DFT results

With r2SCAN, we obtain for Ti2NbGa (No. 225) a density of 6.57 g/cm³, a cohesive energy of 4.94 eV/atom and a states at Fermi level of 0.747 per eV per atom. With r2SCAN, we obtain for Ba3Mo2As4 (P-43m) a volume of 30.9 Å³/atom. Calculations on Lu2Cr7N9 (R-3) with HSE06 yield a volume of 9.8 Å³/atom. Calculations on NiScGa2S5 (No. 156) with r²SCAN+rVV10 yield a bulk modulus of 47 GPa. With the RPA on formation and cohesion (on r²SCAN's orbitals), we obtain for YNi2 (No. 194) a cohesive energy by the RPA of 4.64 eV per atom and a formation energy by the RPA of -0.37 eV per atom. Calculations on calcium difluoride (No. 136) with r2SCAN yield a volume of 15.8 Å³/atom. Experiment gives CaF2 (Fm-3m) a volume of 13.58 Å³/atom (diffraction). With r²SCAN+rVV10, we obtain for the GaSbS3(001) surface (No. 62) an ionization potential of 5.81 eV. Calculations on Zr2TiO6 (P-62m) with r2SCAN yield a magnetic moment of 0.00 μB/atom. Calculations on RhInSb2 (No. 14) with r²SCAN+rVV10 yield a formation energy of -0.33 eV/atom. With r²SCAN+U, we obtain for Ca3Co2O5 (No. 10) a magnetic moment of 0.00 μB/atom. With r2SCAN, we obtain for Fe3Pd4Au (No. 123) a density of 11.41 g/cm³, an energy above competing phases of 23 meV/atom, a cohesive energy of 4.35 eV/atom and a states at Fermi level of 0.62 per eV per atom. With r2SCAN, we obtain for GaSi2 (P-1) a density of 3.49 g/cm³, an energy above competing phases of 26 meV/atom, a cohesive energy of 4.03 eV/atom and a states at Fermi level of 0.07 per eV per atom. Calculations on Sc3InSe6 (No. 43) with r²SCAN+rVV10 yield a density of 4.91 g/cm³, an energy above competing phases of 45 meV/atom and a cohesive energy of 4.76 eV/atom. With r2SCAN, we obtain for aluminium orthophosphate (No. 2) a density of 2.64 g/cm³, an energy above competing phases of 184 meV/atom and a cohesive energy of 5.73 eV/atom. Measurements on AlPO4 (phase not stated) find a density of 2.57 g/cm³ (single crystal). With r2SCAN, we obtain for the Mn3B4(114) surface (No. 71) a work function of 4.44 eV. With HSE06, we obtain for Na2HfS3 (No. 15) a width of the voltage window against Na of 1.92 V. Calculations on C2NF3 (P21/c) with HSE06+D3 yield a formation energy of -0.91 eV/atom. Calculations on Hg3(BH4)2Te2 (No. 1) with HSE06 with spin-orbit coupling yield a calculated band gap of 3.11 eV. With r²SCAN+rVV10, we obtain for Sb2SiSe5 (No. 164) a magnetic moment of 0.00 μB/atom. With r²SCAN+U+rVV10, we obtain for Na2VI4 (I41/amd) a magnetic moment of 0.00 μB/atom. With r2SCAN, we obtain for the AlTe2I(010) surface (No. 24) a surface energy of 0.09 J/m2. Calculations on BeMoO3 (No. 14) with r2SCAN yield a bulk modulus of 250 GPa. With r²SCAN+rVV10, we obtain for Ga2Ge3Bi5 (P21/m) a formation energy of 0.07 eV/atom. With r2SCAN, we obtain for lithium cyanide (No. 63) a formation energy of -0.21 eV/atom. When LiCN (Pnma) is measured, the formation enthalpy is -121 kJ/mol, or -0.418 eV/atom.